DFT results

Task: estimate the PBEsol result for TaBSn₂ (#156).
Answer: mean density of states in a window of roughly ±0.2 eV centred on EF 0.273 states/eV per atom and mean Fermi velocity ⟨vF⟩ 3.198 10⁵ m/s

Q: What does rSCAN give for PbSiC₂ (#25) (using the GeSiC₂ cell parameters)?
A: The mean density of states in a window of roughly ±0.2 eV centred on EF is 0.183 states/eV per atom and the mean Fermi velocity ⟨vF⟩ is 8.217 10⁵ m/s.

Q: What does PBEsol give for AgMo₇ (#229)?
A: The mean density of states in a window of roughly ±0.2 eV centred on EF is 0.888 states/eV per atom.

Q: What does PBE give for Au (#225)?
A: The mean density of states in a window of roughly ±0.2 eV centred on EF is 0.292 states/eV per atom, the mean Fermi velocity ⟨vF⟩ is 13.27 10⁵ m/s, the G_VRH is 18.49 GPa, the modulus of elasticity (Hill average) is 53.13 GPa, the C44 is 26.42 GPa and the speed of sound (shear waves, polycrystal) is 1.007 km/s.
Measurements on it find a shear modulus of 29 GPa, a Young's modulus of 74.5 GPa (polycrystal, cast), a C44 of 42 GPa (fcc) and a transverse speed of sound of 1.2 km/s (polycrystal, 295 K).

Q: What does LDA give for B2 YZn ((111) biaxial strain, ε = +2%)?
A: The mean density of states in a window of roughly ±0.2 eV centred on EF is 1.159 states/eV per atom, the mean Fermi velocity ⟨vF⟩ is 2.829 10⁵ m/s, the E(ε) − E(0) is 7.211 meV per atom and the mean in-plane normal stress in the tension-positive convention is 2.774 GPa.

Q: What does PBEsol give for RbBaInP2 (P-4m2) (remark: doubtful)?
A: The mean density of states in a window of roughly ±0.2 eV centred on EF is 0.129 states/eV per atom.

Q: What does LAK give for MgIr2Sn (Fm-3m)?
A: The mean density of states in a window of roughly ±0.2 eV centred on EF is 0.379 states/eV per atom and the mean Fermi velocity ⟨vF⟩ is 3.660 10⁵ m/s.

Task: estimate the PBE result for L12 NbZn₃.
Answer: mean density of states in a window of roughly ±0.2 eV centred on EF 0.359 states/eV per atom and mean Fermi velocity ⟨vF⟩ 5.329 10⁵ m/s

Task: estimate the PBE+D4 result for GaTe (#194) (using the GaSe cell parameters).
Answer: mean density of states in a window of roughly ±0.2 eV centred on EF 0.052 states/eV per atom

Q: What does rev-vdW-DF2 give for PbGe₂C (#156)?
A: The mean density of states in a window of roughly ±0.2 eV centred on EF is 0.510 states/eV per atom.

Task: estimate the PBEsol result for Ni3ISn2N (R3m) (-1.5% uniaxial strain along [1-100]).
Answer: mean density of states in a window of roughly ±0.2 eV centred on EF 0.467 states/eV per atom, E(ε) − E(0) 0.596 meV per atom and uniaxial stress (tension positive) -0.747 GPa

Q: What does PBE give for NiCuAl₃ (#156) (+1.2% shear deformation between [1-100] and [0001])?
A: The mean density of states in a window of roughly ±0.2 eV centred on EF is 0.201 states/eV per atom, the E(ε) − E(0) is 0.506 meV per atom and the tangential stress is 0.975 GPa.

Task: estimate the PBEsol result for Ti₃C₂ MXene (#194) (remark: doubtful).
Answer: mean density of states in a window of roughly ±0.2 eV centred on EF 0.283 states/eV per atom

Task: estimate the PBE result for PbCaFeNbO₆ (#216) (remark: doubtful).
Answer: mean density of states in a window of roughly ±0.2 eV centred on EF 0.532 states/eV per atom, spin polarization near the Fermi level -35.31 % and maximum spin magnetic moment on a single atom 2.320 μ_B

Task: estimate the vdW-DF-cx result for TaC (P3m1).
Answer: mean density of states in a window of roughly ±0.2 eV centred on EF 0.684 states/eV per atom

Q: What does rev-vdW-DF2 give for CuInSi (#107)?
A: The mean density of states in a window of roughly ±0.2 eV centred on EF is 0.414 states/eV per atom and the mean Fermi velocity ⟨vF⟩ is 10.21 10⁵ m/s.

Q: What does GFN1-xTB (tight binding) give for a sheet of NbWS4 (+2.4% biaxial strain in its plane)?
A: The mean density of states in a window of roughly ±0.2 eV centred on EF is 0.898 states/eV per atom, the E(ε) − E(0) is 11.28 meV per atom and the average in-plane stress σ2D (+ tensile, − compressive) is 2.157 N/m.

Q: What does PBE give for Sr₂CuWS₆ (#225)?
A: The mean density of states in a window of roughly ±0.2 eV centred on EF is 0.499 states/eV per atom.

Q: What does LDA give for RuAl (#166)?
A: The mean density of states in a window of roughly ±0.2 eV centred on EF is 0.695 states/eV per atom and the mean Fermi velocity ⟨vF⟩ is 4.425 10⁵ m/s.

Q: What does PBEsol give for dhcp Al?
A: The mean density of states in a window of roughly ±0.2 eV centred on EF is 0.405 states/eV per atom.

Task: estimate the r2SCAN result for rutile RhO₂.
Answer: mean density of states in a window of roughly ±0.2 eV centred on EF 0.605 states/eV per atom

Task: estimate the rev-vdW-DF2 result for SrZrPd₄Ga₄ (#99).
Answer: mean density of states in a window of roughly ±0.2 eV centred on EF 0.574 states/eV per atom

Q: What does PBE give for B2 NiAl (-2.4% uniaxial strain parallel to [001])?
A: The mean density of states in a window of roughly ±0.2 eV centred on EF is 0.422 states/eV per atom, the mean Fermi velocity ⟨vF⟩ is 7.289 10⁵ m/s and the uniaxial stress (tension positive) is -2.207 GPa.

Task: estimate the r2SCAN result for LaPd₂Ge₂ (#139) (+4.5% shear deformation between [100] and [001]).
Answer: mean density of states in a window of roughly ±0.2 eV centred on EF 0.508 states/eV per atom, E(ε) − E(0) 6.552 meV per atom and tangential stress 2.372 GPa

Task: estimate the rSCAN result for PtHgIn (#156).
Answer: mean density of states in a window of roughly ±0.2 eV centred on EF 0.363 states/eV per atom

Q: What does PBEsol give for TaW₄N₅ (#187)?
A: The mean density of states in a window of roughly ±0.2 eV centred on EF is 0.447 states/eV per atom.

Q: What does r2SCAN give for VWO₅ (#38)?
A: The mean density of states in a window of roughly ±0.2 eV centred on EF is 0.195 states/eV per atom, the spin polarization near the Fermi level is 85.50 % and the maximum spin magnetic moment on a single atom is 0.767 μ_B.

Q: What does LDA give for Mg₂Pb (#225) (ε_biax = +1.5% in the (001) plane, all other strains zero) (remark: doubtful: the k-mesh, or the interpolation on it, may be too coarse)?
A: The mean density of states in a window of roughly ±0.2 eV centred on EF is 0.132 states/eV per atom.

Q: What does rVV10 give for Cu (Fm-3m)?
A: The mean density of states in a window of roughly ±0.2 eV centred on EF is 0.309 states/eV per atom and the mean Fermi velocity ⟨vF⟩ is 10.79 10⁵ m/s.

Task: estimate the r2SCAN result for Pt₃PdGeSi₃ (#6) (external pressure of 16 GPa).
Answer: mean density of states in a window of roughly ±0.2 eV centred on EF 0.206 states/eV per atom

Q: What does PBE give for RhRu₂Al₆ (#12) (external pressure of 15 GPa) (remark: doubtful)?
A: The mean density of states in a window of roughly ±0.2 eV centred on EF is 0.309 states/eV per atom.

Task: estimate the r2SCAN result for CaGa₂ (#194) ((0001) biaxial strain, ε = +2%).
Answer: mean density of states in a window of roughly ±0.2 eV centred on EF 0.098 states/eV per atom and mean in-plane normal stress in the tension-positive convention 2.611 GPa